Simulation summary

According to RS-DDH, LaY2Ga3N6 (No. 5) has a calculated band gap of 3.6 eV.
At the DD-r2SCANH level, ZnCdSiF8 (Cm) shows a calculated band gap of 9.4 eV.
According to DFT (PBEsol), In5GaN3PAs2 (Cm) has a calculated band gap of 0.0 eV.
At the HISS level, Mg2Si3O8(110) surface (No. 12) (4.7 Å film) shows a calculated band gap of 6.9 eV.
At the r2SCAN+rVV10 level, InCrS3 (Cmc21) (remark: doubtful) shows a calculated band gap of 1.1 eV.
At the BLYP level, TiVN (No. 129) shows a calculated band gap of 0.0 eV.
According to r2SCAN+SOC, the (010) surface of Cu2GeTe3 (Imm2) (6.3 Å film) has a calculated band gap of 0.0 eV.
At the r2SCAN meta-GGA level, full-Heusler MnCo2Sb shows a calculated band gap of 0.0 eV.
According to HISS, Rb2Ni3S4(110) surface (No. 69) (7.5 Å film) has a calculated band gap of 0.7 eV.
According to HSE06 hybrid DFT, Cs2RbGaF6 (No. 225) has a calculated band gap of 8.3 eV.
At the MS-B86bl level, a (100) film of CaMg2Cu4 (about 13 Å thick (on the ordered crystal's own axes)) shows a calculated band gap of 0.0 eV.
According to DFT (PBEsol), the (10-10) surface of KRhSe2 (P-3m1) (9.9 Å film) has a calculated band gap of 0.2 eV.
Experiment gives YN (Fm-3m) a band gap of 1.5 eV. At the TPSSh level, rock-salt YN (No. 225) shows a calculated band gap of 0.8 eV.
According to HSE06 hybrid DFT, a (110) thin film of Hf5In3 (about 11 Å thick ({100} on the underlying cubic axes), with Mg for the outermost In) has a calculated band gap of 0.0 eV.
At the DFT (PBEsol) level, a (101) film of Sr3Ca4 (about 9 Å thick ({710} on the underlying cubic axes), with Ba for the outermost Ca) shows a calculated band gap of 0.0 eV.
According to r2SCAN meta-GGA, a 2D sheet of TaMoS2Se2 (No. 10) (1 layer) has a calculated band gap of 0.0 eV.
According to DFT (PBEsol), BaYPt2(110) surface (No. 123) (5.0 Å film) has a calculated band gap of 0.0 eV.
At the HSE06 hybrid DFT level, AuCoO2(11-20) surface (No. 166) (4.3 Å film) shows a calculated band gap of 0.4 eV.
In experiments on bulk CaIrO3 (post-perovskite, Cmcm), the band gap is 0.34 eV (resistivity). At the GAM level, CaIrO3(110) surface (No. 63) (6.0 Å film) shows a calculated band gap of 0.0 eV.
In the lab, bulk AgF (rocksalt, Fm-3m) shows a band gap of 2.8 eV (indirect). According to HSE12, the (10-10) surface of AgF (P63/mmc) (13.2 Å film) (remark: doubtful) has a calculated band gap of 1.5 eV.
At the HSE06 hybrid DFT level, BaPt3(11-20) surface (No. 166) (4.5 Å film) shows a calculated band gap of 0.0 eV.
According to TM, SrIr2As2 (No. 139) has a calculated band gap of 0.0 eV.
According to PBEsol+DMFT, NbCo3NiAg (No. 160) has a calculated band gap of 0.0 eV.
According to HISS, HCoOCl (No. 186) has a calculated band gap of 5.5 eV.
At the HSE06 hybrid DFT level, ZnGeCS (No. 156) shows a calculated band gap of 2.3 eV.
According to DFT (PBEsol), the (010) surface of Rh2Ni (Pmmn) (9.2 Å film) has a calculated band gap of 0.0 eV.
At the HISS level, V2ZnN(10-10) surface (No. 194) (9.9 Å film) shows a calculated band gap of 0.0 eV.
According to HSE06 hybrid DFT, In4AlP3SbAs (Cm) has a calculated band gap of 0.8 eV.
At the DFT (PBEsol) level, the (010) surface of LaYO4 (Cm) (7.9 Å film) shows a calculated band gap of 2.8 eV.
At the r2SCAN meta-GGA level, Ca2C3 (No. 58) shows a calculated band gap of 1.8 eV.
According to HSE06 hybrid DFT, HfBi3 (Cmcm) has a calculated band gap of 0.0 eV.
At the DFT (PBEsol) level, the (11-20) surface of Zr6AlN (R-3) (8.4 Å film) shows a calculated band gap of 0.0 eV.